Computed values

Crystal & Space group & Case & Functional & Result & experiment \\
\hline
Ga$_7$P$_2$As$_5$ & R3m & - & PBE & calculated smallest direct gap 0.446 eV & - \\
wurtzite AlN & P63mc & -4.5% uniaxial strain along [11-20] & PBE & volume 10 Å³ per atom & unstrained AlN (P63mc): volume 10.43 Å³/atom (diffraction) \\